Calculated properties

We ran optB88-vdW on FeCoNi2 [F-43m] (remark: doubtful: it includes the strain energy of another functional's geometry) and found that its formation enthalpy is 0.04 eV per atom.

We ran PET-MAD-S 1.6 (machine-learned potential) on MoSi2-type TaNi2 (at 15 gigapascals) (remark: without LO-TO splitting) and found that its highest phonon wavenumber at q = 0 (without LO–TO splitting) is 292 cm^-1.

When triclinic potassium iron tin oxide K2Fe2Sn2O7 [P-1] is calculated with PBE+U, the lattice parameter a is 5.816 Å, the cell length b is 5.865 Å and the length of lattice vector c is 8.647 Å.

When tetragonal strontium tin titanium oxide Sr2SnTiO6 [P4/mmm] is calculated with PBE, the formation enthalpy is -2.66 eV per atom.

When monoclinic scandium indium gallium nitride ScInGaN3 [C2/c] is calculated with HSEsol, the calculated lowest direct band-gap energy E_dir is 2.632 eV.

When rhombohedral germanium monosulfide [R3m] (-3% biaxial strain parallel to (0001)) is calculated with MACE-MPA-0 (machine-learned potential) (remark: doubtful: it relaxed to a cell whose proportions differ from the given one's by over 8%), the frequency of the lowest Γ-point optical mode (negative values denote imaginary frequencies) is 165.5 cm^-1.

When tetragonal SRO [I4/mcm] is calculated with PBE, the average volume per atom is 12.4 A^3/atom. Measurements on SrRuO3 (Pnma) find a volume of 12.08 Å³/atom (diffraction).

When orthorhombic tungsten rhenium selenide W3ReSe8 [Pmm2] is calculated with PBE+D3(BJ), the electronic density of states near the Fermi level (within about 0.4 eV) is 0.211 states/eV per atom.

When orthorhombic hafnium tungsten titanium oxide HfWTi2O8 [Imm2] is calculated with PBEsol, the magnetic moment per atom is 0.13 Bohr magnetons per atom.

When tetragonal sodium yttrium bismuth antimonide Na2YBiSb [P4/nmm] is calculated with PBEsol, the calculated band gap is 0.00 eV.

When trigonal Hg2Cd4Se5Te [P3m1] is calculated with LDA (remark: doubtful: it includes the strain energy of another functional's geometry), the formation enthalpy is -0.32 eV per atom.

When trigonal rubidium gold oxide RbAu3O2 [P-3m1] is calculated with PBE (remark: without LO-TO splitting), the highest phonon wavenumber at q = 0 (without LO–TO splitting) is 526 cm^-1.

We ran PBE on monoclinic ordered Ge0.5Si0.5O2 [Cc] (-0.8% biaxial strain parallel to (001)) (remark: doubtful) and found that its direction-averaged hole mass m_h (harmonic mean) is 4.342 mₑ.

When KNaBi2O6 [R3] is calculated with SevenNet-0 (machine-learned potential), the bulk modulus is 49 GPa.

When a sheet of TaMoSe3Te (-1% biaxial strain in its plane) is calculated with r2SCAN, the electronic density of states near the Fermi level (within about 0.2 eV) is 0.501 states/eV per atom, the E_strained − E_unstrained is 3.024 meV per atom and the average in-plane stress σ_2D (+ tensile, − compressive) is -1.319 N/m.

When tetragonal titanium vanadium oxide TiVO4 [I-4m2] is calculated with MACE-MPA-0 (machine-learned potential), the elastic stiffness coefficient c11 is 193.1 GPa, the elastic stiffness coefficient c12 is 224.1 GPa, the elastic stiffness coefficient c13 is 133.6 GPa, the elastic stiffness coefficient c33 is 183.7 GPa and the elastic stiffness coefficient c44 is 10.32 GPa.